ZrTiZnGa (space group I-4m2), -3.6% biaxial strain in the (001) plane
functional: r2SCAN meta-GGA
calculated band gap: 0.00 eV

BiTe (space group F-43m)
functional: optB86b-vdW
calculated band gap: 0.00 eV

Sn2ZrSeTe5 (space group P3m1)
functional: HSE12s
calculated band gap: 0.00 eV

Mg4TiSnO8 (space group P-1), under biaxial strain of -0.5% in the (001) plane
functional: HSE06 hybrid DFT
calculated band gap: 4.32 eV

WSSe (space group P3m1), under biaxial strain of -0.75% in the (0001) plane
functional: r²SCAN+D3(BJ)
calculated band gap: 0.83 eV
lab value: WSSe (R3m): optical gap 1.84 eV (film, 1 layer, photoluminescence band centre)

TaAg (space group P4/nmm), in the unit cell of TaPd
functional: r²SCAN+rVV10
calculated band gap: 0.00 eV

In2Zn2O5 (space group P-3m1), in the unit cell of Sc2Zn2O5
functional: evGW0@r²SCAN
calculated band gap: 2.72 eV
lab value: In2Zn2O5 (phase not stated): band gap 2.9 eV (3.6e+20 carriers per cm³)

BaTaCoO6 (space group P312), uud state
functional: GGA-PBEsol
calculated band gap: 0.00 eV

C11H15CuCl2N2O2 (space group P1), at 2 GPa
functional: DD-PBE0
calculated band gap: 2.29 eV

In4AsPSb2 (space group I-4)
functional: HSE06 hybrid DFT
calculated band gap: 0.49 eV

MnCo (space group Pm-3m), [001] axis strained uniaxially by +1.5%
functional: WC
calculated band gap: 0.00 eV

Ga2Al2NAs3 (space group P-4m2), under biaxial strain of +2.25% in the (001) plane
functional: HSE06 hybrid DFT
calculated band gap: 1.35 eV